DFT results

Calculations on PdB (space group Pnma, No. 62) with DFT (PBEsol) yield a density of states within about 0.2 eV of the Fermi level of 0.384 states/eV per atom.
As measured, SiC (3C (zinc blende), F-43m) has a highest zone-centre phonon of 797.5 cm⁻¹ (292 K, FTIR reflectance). With PET-OMAD-S (machine-learned potential), we obtain for 6H-silicon carbide (remark: without LO-TO splitting) a top optical phonon of 910 cm-1.